How well do first-principles methods describe C4H12N6 (P21/c)?

Volume
- calculated, r2SCAN+rVV10: 7.42 Å³/atom
- experiment: 7.92 Å³/atom (295 K, diffraction)